B7N2P3As2 (space group Imm2, #44) was studied in SCAN, where its calculated minimum direct band gap equals 0.328 eV.
Within DFT (PBE), RuPd2NiSi8 (space group Cm, #8) is found to have a ⟨dNN⟩ (Pd site, 8-fold coordination) of 2.507 Å.
Within DFT (PBE), tausonite (SrTiO3) is found to have a calculated minimum direct band gap of 2.127 eV. When it is measured, the smallest direct gap is 3.85 eV (spectroscopic ellipsometry at room temperature).
Within DFT (PBEsol), a sheet of BiSbS3 (+0.8% biaxial strain in its plane) is found to have a lowest optical-branch frequency at the BZ center (negative for an imaginary mode) of 48.26 cm⁻¹.